Formula & Symmetry & measured & Functional & Cell volume per atom [Å^3/atom] \\
\hline
V6CoPd & Pm-3 & - & BEEF-vdW & 13.3 \\
ScCo3B2 & P6/mmm & volume 10.27 Å³/atom (diffraction) & DFT-LDA & 9.7 \\
BaSrCuSb2 & Cmc21 & - & HSE & 33.2 \\
Li2Be2PBi & P4mm & - & GGA-PBEsol & 15.8 \\